DFT results

Task: estimate the DFT (r2SCAN) result for Ta3NbPd4 [I4/mmm].
Answer: ρ 13.72 g/cm³, average nearest-neighbor distance 2.796 Å, lattice parameter along the a axis 5.593 Å, unit-cell edge length c 8.213 Å, mean Nb–neighbor distance (12 nearest neighbors) 2.833 Å and mean Ta–neighbor distance (12 nearest neighbors) 2.833 Å

Task: estimate the DFT-PBEsol result for HfNb2Ru3N6 [P312].
Answer: ρ 10.19 g/cm³, average nearest-neighbor distance 2.175 Å, lattice parameter along the a axis 5.018 Å, unit-cell edge length c 5.613 Å and Ru-site bond length averaged over the 6 nearest neighbours 2.187 Å

Q: What does DFT (r2SCAN) give for InGa4N5 [I-4m2]?
A: The ρ is 6.343 g/cm³, the average nearest-neighbor distance is 1.974 Å, the lattice parameter along the a axis is 3.242 Å, the unit-cell edge length c is 23.10 Å and the N-site bond length averaged over the 4 nearest neighbours is 1.992 Å.

Task: estimate the DFT-PBEsol result for intermetallic BaTl2 [Imma].
Answer: ρ 9.178 g/cm³, average nearest-neighbor distance 3.223 Å, lattice parameter along the a axis 5.344 Å, unit-cell edge length b 8.447 Å, unit-cell edge length c 8.754 Å and Tl-site bond length averaged over the 4 nearest neighbours 3.090 Å

Task: estimate the DFT (r2SCAN) result for MgCdZn2Se4 [P-42m].
Answer: ρ 4.833 g/cm³, average nearest-neighbor distance 2.504 Å, lattice parameter along the a axis 5.823 Å, unit-cell edge length c 5.911 Å and Se-site bond length averaged over the 4 nearest neighbours 2.536 Å

Q: What does DFT-PBEsol give for the tin oxide SnO2 [P1]?
A: The ρ is 3.096 g/cm³, the average nearest-neighbor distance is 1.946 Å, the lattice parameter along the a axis is 5.743 Å, the unit-cell edge length b is 8.276 Å, the unit-cell edge length c is 8.290 Å and the Sn-site bond length averaged over the 4 nearest neighbours is 1.951 Å.
Experimentally, SnO2 (cassiterite, P42/mnm) has a density of 6.95 g/cm³ (single crystal).

Task: estimate the DFT (r2SCAN) result for the lutetium tin carbide Lu3SnC [Pm-3m].
Answer: ρ 10.31 g/cm³, average nearest-neighbor distance 2.559 Å, lattice parameter along the a axis 4.726 Å and Lu-site bond length averaged over the 2 nearest neighbours 2.363 Å

Q: What does DFT (r2SCAN) give for intermetallic Mg3Hf2ZrPd6 [Immm]?
A: The ρ is 9.393 g/cm³, the average nearest-neighbor distance is 2.798 Å, the lattice parameter along the a axis is 4.580 Å, the unit-cell edge length b is 6.500 Å, the unit-cell edge length c is 13.77 Å and the Hf-site bond length averaged over the 8 nearest neighbours is 2.800 Å.

Task: estimate the DFT (r2SCAN) result for GaNbO4 [C2/m].
Answer: ρ 5.021 g/cm³, average nearest-neighbor distance 1.885 Å, lattice parameter along the a axis 12.51 Å, unit-cell edge length b 3.797 Å, unit-cell edge length c 6.631 Å and ∠(a, c) of the conventional cell 107.9 deg
In experiments on it, a = 12.66, b = 3.792, c = 6.615 Å (diffraction, on the paper's own axes).

Task: estimate the DFT (r2SCAN) result for intermetallic Cu4InAu3Sn4 [I-42m].
Answer: ρ 10.16 g/cm³, average nearest-neighbor distance 2.663 Å, lattice parameter along the a axis 6.063 Å, unit-cell edge length c 12.76 Å, mean In–neighbor distance (4 nearest neighbors) 2.695 Å and mean Au–neighbor distance (4 nearest neighbors) 2.664 Å

Task: estimate the DFT (r2SCAN) result for InB4NSb4 [R3m].
Answer: ρ 6.142 g/cm³, average nearest-neighbor distance 2.116 Å, lattice parameter along the a axis 3.687 Å, unit-cell edge length c 45.42 Å and mean distance between the Sb site and its first-shell neighbors 2.274 Å

Q: What does DFT-PBEsol give for intermetallic AgAl [I41/amd]?
A: The ρ is 6.900 g/cm³, the average nearest-neighbor distance is 2.817 Å, the lattice parameter along the a axis is 3.984 Å, the unit-cell edge length c is 8.176 Å and the Al-site bond length averaged over the 12 nearest neighbours is 2.842 Å.

Q: What does DFT (r2SCAN) give for intermetallic Ti5Cu [Cmmm]?
A: The ρ is 5.184 g/cm³, the average nearest-neighbor distance is 2.810 Å, the lattice parameter along the a axis is 4.024 Å, the unit-cell edge length b is 11.96 Å, the unit-cell edge length c is 4.030 Å and the mean distance between the Ti site and its first-shell neighbors is 2.955 Å.

Q: What does DFT (r2SCAN) give for intermetallic RuPd3 [Pm-3m]?
A: The ρ is 12.02 g/cm³, the average nearest-neighbor distance is 2.738 Å, the lattice parameter along the a axis is 3.872 Å and the Pd-site bond length averaged over the 12 nearest neighbours is 2.738 Å.

Task: estimate the DFT (r2SCAN) result for the rubidium yttrium selenide RbYSe2 [R3m].
Answer: ρ 4.466 g/cm³, average nearest-neighbor distance 3.025 Å, lattice parameter along the a axis 4.206 Å, unit-cell edge length c 24.20 Å and Rb-site bond length averaged over the 6 nearest neighbours 3.456 Å

Q: What does DFT (r2SCAN) give for the barium cadmium oxide Ba2CdO3 [Immm]?
A: The ρ is 6.588 g/cm³, the average nearest-neighbor distance is 2.506 Å, the lattice parameter along the a axis is 3.662 Å, the unit-cell edge length b is 5.371 Å, the unit-cell edge length c is 11.15 Å and the Ba-site bond length averaged over the 6 nearest neighbours is 2.704 Å.

Task: estimate the DFT (r2SCAN) result for Ge2MnTe4 [C2/m].
Answer: ρ 6.031 g/cm³, average nearest-neighbor distance 2.749 Å, lattice parameter along the a axis 14.97 Å, unit-cell edge length b 3.987 Å, unit-cell edge length c 7.195 Å and ∠(a, c) of the conventional cell 114.3 deg

Q: What does DFT (r2SCAN) give for the manganese aluminum silicide MnAlSi [I4/mmm]?
A: The ρ is 4.553 g/cm³, the average nearest-neighbor distance is 2.413 Å, the lattice parameter along the a axis is 2.930 Å, the unit-cell edge length c is 18.70 Å and the Al-site bond length averaged over the 10 nearest neighbours is 2.737 Å.

Q: What does DFT (r2SCAN) give for MgCd5S4TeSe [Pm]?
A: The ρ is 4.724 g/cm³, the average nearest-neighbor distance is 2.558 Å, the lattice parameter along the a axis is 5.967 Å, the unit-cell edge length b is 4.250 Å, the unit-cell edge length c is 12.77 Å and the ∠(a, c) of the conventional cell is 90.16 deg.

Task: estimate the r2SCAN+rVV10 result for ZrVS3Te [P3m1].
Answer: ρ 4.552 g/cm³, average nearest-neighbor distance 2.532 Å, lattice parameter along the a axis 3.564 Å, unit-cell edge length c 12.14 Å and V-site bond length averaged over the 6 nearest neighbours 2.434 Å

Task: estimate the DFT (r2SCAN) result for intermetallic LiScAuIn [F-43m].
Answer: ρ 8.389 g/cm³, average nearest-neighbor distance 2.859 Å, lattice parameter along the a axis 6.604 Å and In-site bond length averaged over the 8 nearest neighbours 2.859 Å

Task: estimate the DFT (r2SCAN) result for the lead scandium niobium oxide Pb2ScNbO6 [P4/mmm].
Answer: ρ 7.982 g/cm³, average nearest-neighbor distance 2.145 Å, lattice parameter along the a axis 4.062 Å, unit-cell edge length c 8.171 Å and Sc-site bond length averaged over the 6 nearest neighbours 2.066 Å

Q: What does DFT (r2SCAN) give for the calcium gold boride Ca2AuB [R3m]?
A: The ρ is 4.697 g/cm³, the average nearest-neighbor distance is 2.629 Å, the lattice parameter along the a axis is 3.978 Å, the unit-cell edge length c is 22.28 Å and the Au-site bond length averaged over the 3 nearest neighbours is 2.297 Å.

Task: estimate the rVV10 result for GaLiSSe [Cm].
Answer: ρ 3.752 g/cm³, average nearest-neighbor distance 2.410 Å, lattice parameter along the a axis 14.40 Å, unit-cell edge length b 3.703 Å, unit-cell edge length c 7.014 Å and ∠(a, c) of the conventional cell 117.3 deg

Task: estimate the DFT (r2SCAN) result for Ge3Al5 [Cmmm].
Answer: ρ 4.357 g/cm³, average nearest-neighbor distance 2.750 Å, lattice parameter along the a axis 7.417 Å, unit-cell edge length b 8.702 Å, unit-cell edge length c 4.166 Å and Ge-site bond length averaged over the 12 nearest neighbours 2.906 Å

Q: What does DFT (r2SCAN) give for the platinum iridium silicide Pt2IrSi3 [P4/mmm]?
A: The ρ is 13.23 g/cm³, the average nearest-neighbor distance is 2.611 Å, the lattice parameter along the a axis is 3.079 Å, the unit-cell edge length c is 8.826 Å and the Pt-site bond length averaged over the 8 nearest neighbours is 2.646 Å.

Q: What does r2SCAN+D3(BJ) give for MgS2O6 [R3]?
A: The ρ is 2.490 g/cm³, the average nearest-neighbor distance is 1.532 Å, the lattice parameter along the a axis is 5.081 Å and the Mg-site bond length averaged over the 6 nearest neighbours is 2.122 Å.

Task: estimate the r2SCAN+D3(BJ) result for the strontium calcium phosphide SrCaP [P2/m].
Answer: ρ 2.315 g/cm³, average nearest-neighbor distance 2.869 Å, mean Sr–neighbor distance (3 nearest neighbors) 2.987 Å and mean Ca–neighbor distance (3 nearest neighbors) 2.832 Å

Task: estimate the DFT (r2SCAN) result for intermetallic Mg4IrPtIn2 [P-6m2].
Answer: ρ 7.637 g/cm³, average nearest-neighbor distance 2.707 Å, lattice parameter along the a axis 4.624 Å, unit-cell edge length c 8.386 Å and In-site bond length averaged over the 3 nearest neighbours 2.670 Å

Task: estimate the DFT (r2SCAN) result for In4PAs2Sb [I-4].
Answer: ρ 5.391 g/cm³, average nearest-neighbor distance 2.631 Å, lattice parameter along the a axis 6.170 Å, unit-cell edge length c 12.33 Å and In-site bond length averaged over the 4 nearest neighbours 2.673 Å

Q: What does DFT (r2SCAN) give for HgPb4S3Se2 [I4mm]?
A: The ρ is 7.966 g/cm³, the average nearest-neighbor distance is 2.853 Å, the lattice parameter along the a axis is 4.242 Å, the unit-cell edge length c is 29.73 Å and the Hg-site bond length averaged over the 6 nearest neighbours is 2.931 Å.

Q: What does DFT (r2SCAN) give for Be5MgS2Te4 [P3m1]?
A: The ρ is 4.163 g/cm³, the average nearest-neighbor distance is 2.317 Å, the lattice parameter along the a axis is 3.907 Å, the unit-cell edge length c is 19.43 Å and the Be-site bond length averaged over the 4 nearest neighbours is 2.361 Å.